compound  symmetry  system  functional  remark  highest phonon wavenumber at q = 0 (without LO–TO splitting) [1/cm]  measured
ScAlO$_3$  C2/m, No. 12  +0.8% biaxial strain in the (001) plane  DFT-PBEsol  without LO-TO splitting  769  -
cubic RbPbI3  Pm-3m  -  DFT-PBE  without LO-TO splitting  63  -
Zn$_6$S$_3$SeTe$_2$  P3m1, No. 156  -  PET-OMat-S (machine-learned potential)  without LO-TO splitting  312  -
GaBAsSb  P3m1, No. 156  -  DFT (LDA)  without LO-TO splitting  724  -
CuAl  Pm$\bar{3}$m, No. 221  -  optB88-vdW  without LO-TO splitting  245  -
hexagonal Ge2Sb2Te5  P-3m1  -0.8% biaxial strain in the (0001) plane  DFT (LDA)  without LO-TO splitting  175  unstrained Ge2Sb2Te5 (alloy, P-3m1): highest zone-centre phonon 173.4 cm⁻¹ (Raman scattering at 633 nm)
ordered Si$_{0.5}$Sn$_{0.5}$  R$\bar{3}$m, No. 166  +2% biaxial strain in the (11-20) plane  GFN1-xTB (tight binding)  without LO-TO splitting  464  -
AgBiO$_2$  P4mm, No. 99  -  DFT (LDA)  without LO-TO splitting  389  -
cubic perovskite SrTiO$_3$  -  +2% biaxial strain in the (111) plane, other dimensions held  DFT-PBE  without LO-TO splitting  481  unstrained SrTiO3 (cubic perovskite, Pm-3m): highest zone-centre phonon 544 cm⁻¹ (single crystal, 300 K, infrared ellipsometry)
wurtzite InN  P6$_3$mc, No. 186  -2.25% biaxial strain in the (0001) plane  GFN1-xTB (tight binding)  without LO-TO splitting  443  InN (F-43m): highest zone-centre phonon 457 cm⁻¹ (film, Raman scattering)
AlBNAs  P$\bar{6}$m2, No. 187  -  PET-OMat-S+D3(BJ) (machine-learned potential)  without LO-TO splitting  940  -
ordered Sr$_{0.5}$Ca$_{0.5}$O  R$\bar{3}$m, No. 166  -  DFT (r2SCAN)  without LO-TO splitting  457  -